{"compound": "ScPd6Si4", "space_group": "P-6m2", "method": "r2SCAN", "mean atomic volume [Å^3/atom]": 14.9}
{"compound": "LiGeSbTe3", "space_group": "P1", "system": "(10-2) surface", "method": "r2SCAN", "surface energy γ [J/m²]": 0.22}
{"compound": "ZnIn2SnP4", "space_group": "I-42m", "system": "B_P center", "method": "r²SCAN, against HSE06's band edges", "acceptor level above the VBM [eV]": 0.48, "deepest defect level measured from the nearest band edge [eV]": 0.61, "defect-related photoluminescence (PL) peak energy [eV]": 0.65, "defect capture barrier E_b (classical) [eV]": 0.55}
{"compound": "Er4Ni3Si", "space_group": "Pmm2", "method": "r2SCAN", "modulus of rigidity [GPa]": 28, "elastic modulus [GPa]": 75}
{"compound": "Zr2Sn", "space_group": "I4/mcm", "system": "(101) surface", "method": "r²SCAN+rVV10", "WF [eV]": 3.64}
{"compound": "KTlS", "space_group": "P2_1/m", "method": "r²SCAN+rVV10", "ΔE_f [eV/atom]": -0.88}
{"compound": "scheelite-type SrMoO4", "space_group": "I41/a", "method": "r²SCAN+rVV10", "mean atomic volume [Å^3/atom]": 14.4, "experiment": "volume 14.59 Å³/atom (diffraction)"}
{"compound": "La2Te2S", "space_group": "Pnma", "method": "r²SCAN+rVV10", "hydrogenic donor binding energy [meV]": 28.8, "donor Bohr radius [Å]": 13.9, "static dielectric constant for point-charge screening": 17.9}